DFT results

MgHfAs$_2$ (magnesium hafnium arsenide) in I$\bar{4}$2d, no. 122 by DFT-PBE → conduction-band effective mass 0.86 mₑ
La-Gd-Pt-Bi compound La$_3$GdPt$_4$Bi$_4$ in P$\bar{4}$3m, no. 215, uniaxial strain ε = -0.75% along [001] by DFT-PBE → volume 27.6 Å³/atom
FeNiOS in R3m, no. 160 by DFT (LDA) (remark: doubtful) → net spin moment 0.59 μB/atom
HfTi$_2$VO$_8$ (hafnium titanium vanadium oxide) in Pmmm, no. 47, uniaxial strain ε = +1% along [001] by DFT-PBE → unit-cell parameter a 3.024 angstrom, b lattice parameter 6.599 angstrom, lattice parameter c 6.701 angstrom, density 5.627 g/cm3, mean nearest-neighbor separation 1.970 angstrom, shortest O–neighbor distance in the first coordination shell 1.927 angstrom
Ni-Cu-Pb compound Ni$_2$CuPb in P3m1, no. 156 by PET-OMat-S (machine-learned potential) → volume 14.2 Å³/atom
Ca$_2$InGe (calcium indium germanide) in Fmmm, no. 69 by SevenNet-l3i5 (machine-learned potential) → highest Gamma-point phonon wavenumber of the calculated cell 187.8 1/cm
MoTaNbC$_3$ (molybdenum tantalum niobium carbide) in P3m1, no. 156 by MACE-MPA-0 (machine-learned potential) → frequency of the lowest Γ-point optical mode (negative values denote imaginary frequencies) -47.63 1/cm
In$_3$GaN$_4$ (indium gallium nitride) in P3m1, no. 156 by GFN1-xTB (tight binding) → arithmetic mean of the Voigt and Reuss shear moduli 32.17 GPa, E$_{VRH}$ 85.29 GPa, elastic modulus C$_{11}$ 124.6 GPa, elastic modulus C$_{12}$ 58.16 GPa, elastic modulus C$_{13}$ 54.88 GPa, elastic modulus C$_{33}$ 150.3 GPa
SnSi$_2$Ge$_3$ in I$\bar{4}$m2, no. 119 by GFN1-xTB (tight binding) → elastic modulus C$_{44}$ 35.73 GPa, isotropic Poisson ratio (VRH) 0.312, Vickers hardness (empirical model) 4.759 GPa, polycrystalline longitudinal sound velocity 5.098 km/s, polycrystalline transverse sound velocity 2.667 km/s, Debye temperature Θ$_D$ from the average sound velocity 305.7 K
indium monotelluride, 2D sheet by DFT-PBE → electron affinity 4.02 eV
WSeTe, sheet, +6% uniaxial strain along a shortest lattice vector, other dimensions held by vdW-DF2 → energy relative to the unstrained structure 26.94 meV atom⁻¹, uniaxial stress (tension positive) 3.724 N/m
SrTaNb$_2$O$_6$ (strontium tantalum niobium oxide) in Amm2, no. 38, -2% equibiaxial strain in (100) by DFT (LDA) → volume 12.0 Å³/atom
cubic perovskite cesium tin triiodide, uniaxial strain ε = -0.8% along [001] by PET-OMAD-S (machine-learned potential) → volume 45.5 Å³/atom [measured: unstrained CsSnI3 (Pnma): volume = 43.59 Å³/atom (300 K, diffraction)]
SiGe in P3m1, no. 156 by DFT (LDA) → compression modulus 86 GPa
L12 NiFe$_3$ by DFT-PBEsol → N(E) within ~0.2 eV of E$_F$ 1.429 states/eV per atom, spin polarization P close to the Fermi level 15.72 %, maximum site-projected spin moment 1.860 μB
cubic perovskite yttrium orthoaluminate by LDA (VWN) → hole eff. mass (directional harmonic avg.) 0.795 mₑ
Ga$_6$PAs$_5$ in Cm, no. 8, -2.25% equibiaxial strain in (001) by DFT-PBE → conduction-band effective mass 0.04 mₑ
zirconium(IV) sulfide, 2D sheet by PET-OMat-S+D3(BJ) (machine-learned potential) (remark: without LO-TO splitting) → maximum zone-center phonon frequency (no LO-TO splitting) 358 1/cm
Mn-Ga-Al compound Mn$_5$Ga$_3$Al$_2$ in C2/m, no. 12, NM calculation by DFT-PBEsol (remark: doubtful: it includes the strain energy of another functional's geometry) → energy relative to the FM-initialized state 379.5 meV per Mn atom
tantalum(V) oxide in Cmmm, no. 65, 5 GPa by DFT-PBE → frequency of the lowest Γ-point optical mode (negative values denote imaginary frequencies) -33.23 1/cm
magnesia in Fm$\bar{3}$m, no. 225 by HSE06@PBE → theoretical direct band gap 6.239 eV [measured: band gap = 7.8 eV (rock-salt, approximate)]
HfPtS4 in P2/m, -1.5% biaxial strain in the (100) plane by r2SCAN+D3(BJ) → energy relative to the unstrained structure 4.688 meV atom⁻¹, half-trace of the in-plane stress tensor (compression negative) -2.470 GPa
Fe$_2$BaPAs in I4mm, no. 107 by DFT-PBE → N(E) within ~0.2 eV of E$_F$ 0.557 states/eV per atom
Ba$_2$ZrTiO$_6$ (barium zirconium titanium oxide) in P4mm, no. 99, 6 GPa by PET-OMAD-S+D3(BJ) (machine-learned potential) → volume 12.9 Å³/atom